| Compound | Space group | Theory | Volume per atom [A^3/atom] | expt. |
|---|---|---|---|---|
| Na2O | Fm-3m | PBEsol | 14.1 | volume = 14.25 Å³/atom (diffraction) |